With optB86b-vdW, we obtain for a sheet of MoW2S3Te3 a calculated band gap of 1.24 eV.

Calculations on a freestanding sheet of orthorhombic germanium monosulfide (layer number N = 1) with HSE06@PBE yield a calculated band gap of 2.25 eV. When GeS (Pnma) is measured, the band gap is 1.6 eV (nanostructure, 60 layers, absorption edge).

With DFT-PBEsol, we obtain for monoclinic ordered NaCl0.6I0.4 (space group C2/m) a calculated band gap of 3.33 eV.

With DFT-PBEsol, we obtain for the (11-20) surface of hexagonal BCSc (space group P63/mmc) (d_slab = 5.8 Å) a calculated band gap of 0.00 eV.

Calculations on the (11-20) surface of trigonal CdZn2Te3 (cadmium zinc telluride) (space group P3m1) (d_slab = 4.3 Å) with PBE0@PBE yield a calculated band gap of 3.78 eV.

Calculations on the (001) surface of monoclinic TiMoSi4 (titanium molybdenum silicide) (space group P2/c) (d_slab = 11.8 Å) with DFT (LDA) yield a calculated band gap of 0.00 eV.

Calculations on tetragonal RuRh2PtAl4 intermetallic (space group P4mm) with DFT-PBE yield a calculated band gap of 0.00 eV.

Calculations on the (11-20) surface of GaAl3AsSb3 (space group R3m) (8.6 Å film) with DFT-PBE yield a calculated band gap of 0.83 eV.